Calculated properties

Compound  Symmetry  Case  lab value  Functional  Remark  Result
tetragonal Al$_2$CaS$_4$  No. 97  on the lattice of SrAl2S4  -  r²SCAN  -  ⟨d$_{NN}$⟩ 2.393 Å; mean distance d$_{avg}$ of the 8 nearest atoms from the Ca site 3.171 Å
monoclinic NbTiC  No. 8  -  -  BLYP  -  theoretical energy gap 0.00 eV
tetragonal SnCu$_2$AgAu$_2$  No. 115  -  -  PET-OMat-S (machine-learned potential)  -  E$_{form}$ 0.12 eV per atom
rhombohedral ordered In$_{0.75}$Ga$_{0.25}$Se$_{0.5}$S$_{0.5}$  No. 160  -1.5% uniaxial strain along [11-20]  -  rVV10  -  mean atomic volume 27.4 Å3/atom
orthorhombic Li$_2$GeSe$_3$  No. 44  -  -  HSE06  -  lattice parameter a 3.908 Å; lattice parameter b 12.12 Å; c lattice constant 5.978 Å; crystallographic density D$_x$ 3.794 g/cc; ⟨d$_{NN}$⟩ 2.394 Å; smallest first-neighbour distance of selenium 2.303 Å
tetragonal RuCs$_2$Br$_5$Cl  No. 107  -  -  HSE12s  -  net spin moment 0.22 μ_B/atom
rhombohedral ordered Ga$_{0.8}$Al$_{0.2}$P  No. 160  -  -  r²SCAN  -  E$_{form}$ -0.57 eV per atom
monoclinic InSi$_3$C$_3$N  No. 6  -  -  PBEsol  -  bulk modulus B$_0$ 200 GPa
AlPt  Pmma  on the lattice of CoPt  -  WC  -  density of states within about 0.4 eV of the Fermi energy 0.272 states/eV per atom
orthorhombic ordered Cd$_{0.25}$Mg$_{0.75}$O  No. 65  -  -  LDA  -  Voigt–Reuss–Hill shear modulus 98.70 GPa; Young's modulus (Voigt–Reuss–Hill average) 247.8 GPa; Poisson's ratio ν$_H$ in the Hill approximation 0.256; v$_L$ (polycrystal) 7.622 km/s; S-wave velocity of the polycrystalline material 4.368 km/s
chalcopyrite CdSiAs$_2$  No. 122  +2% biaxial strain in the (100) plane, other dimensions held  -  HSE06  -  lowest ω$_{opt}$(Γ) (< 0 if imaginary) 55.18 cm⁻¹
PtAgCu  P3m1  -  -  PBEsol  -  Debye characteristic temperature from elastic data 295.1 K
monoclinic AlBN$_2$  No. 8  +1% biaxial strain in the (010) plane  -  HSE06  -  theoretical energy gap 3.50 eV
hexagonal Nb$_2$Ca$_4$O$_9$  No. 176  -  -  r²SCAN  -  effective mass of electrons 2.10 m_0
CdZnTe2  Pmm2  -  -  bond-order (force field)  without LO-TO splitting  highest-frequency Γ mode without LO–TO splitting 236 cm⁻¹
Hg3S2Se  P63mc  -  -  PET-MAD-S 1.6 (machine-learned potential)  without LO-TO splitting  highest-frequency Γ mode without LO–TO splitting 265 cm⁻¹
tetragonal GaBiAg$_2$Se$_4$  No. 82  on the lattice of Ag2InGaSe4  -  PBE0  -  theoretical energy gap 2.44 eV
monoclinic BiAlSe  No. 11  -  -  r2SCAN+D3(BJ)  -  mean atomic volume 29.9 Å3/atom
SrHN  I4mm  -  -  PET-OMAD-S (machine-learned potential)  -  lowest ω$_{opt}$(Γ) (< 0 if imaginary) 210.7 cm⁻¹
orthorhombic GeO$_2$  No. 40  -  GeO2 (P42/mnm): volume 9.22 Å³/atom (diffraction)  HSE06  -  mean atomic volume 16.8 Å3/atom
cubic BiAgBaSr  No. 216  -  -  LDA  -  v$_L$ (polycrystal) 2.994 km/s; S-wave velocity of the polycrystalline material 1.642 km/s; Debye characteristic temperature from elastic data 171.8 K
orthorhombic AsPO$_4$  No. 63  -  -  MACE-MPA-0 (machine-learned potential)  doubtful: it relaxed to a cell whose proportions differ from the given one's by over 8%; without LO-TO splitting  highest-frequency Γ mode without LO–TO splitting 1014 cm⁻¹
cubic Fe$_2$MnGe  No. 225  -  -  r²SCAN  doubtful  mean atomic volume 11.9 Å3/atom
monoclinic GaCuSeTe  No. 9  -  -  r²SCAN  -  direction-averaged hole mass m$_h$ (harmonic mean) 0.192 m_0
K2CsI2Br  Immm  -  -  r²SCAN  -  direction-averaged hole mass m$_h$ (harmonic mean) 1.271 m_0
tetragonal MoCs$_2$OBr$_5$  No. 107  +1.5% biaxial strain in the (001) plane  -  HSE06  -  lattice parameter a 7.853 Å; c lattice constant 10.74 Å; crystallographic density D$_x$ 3.898 g/cc; ⟨d$_{NN}$⟩ 2.670 Å; smallest first-neighbour distance of cesium 3.868 Å; largest Cs–ligand distance in the first coordination shell 4.012 Å
tetragonal ordered Ba$_{0.25}$Sr$_{0.75}$S  No. 123  -  -  r²SCAN  without LO-TO splitting  highest-frequency Γ mode without LO–TO splitting 256 cm⁻¹
KCuCl2  I-42d  +0.75% biaxial strain in the (001) plane  -  r2SCAN+D4  -  total (electronic + ionic) dielectric constant 8.7
Zr4Ta4Si3Ge  I4mm  -  -  r²SCAN  -  mean atomic volume 18.3 Å3/atom
MoGaAs  P4/nmm  -  -  r²SCAN  -  crystallographic density D$_x$ 8.460 g/cc; ⟨d$_{NN}$⟩ 2.580 Å; lattice parameter a 3.477 Å; c lattice constant 7.812 Å; mean distance d$_{avg}$ of the 9 nearest atoms from the Mo site 2.678 Å
tetragonal AgY$_2$In  No. 123  -  -  PBEsol  -  density of states within about 0.2 eV of the Fermi energy 0.795 states/eV per atom; avg. Fermi velocity v$_F$ 3.200 10⁵ m/s; Voigt–Reuss–Hill shear modulus 31.74 GPa; Young's modulus (Voigt–Reuss–Hill average) 82.72 GPa; second-order elastic constant C$_{11}$ 96.27 GPa; second-order elastic constant C$_{12}$ 49.92 GPa
Pd7Ag  Fm-3m  -  -  LDA  doubtful  density of states within about 0.2 eV of the Fermi energy 1.574 states/eV per atom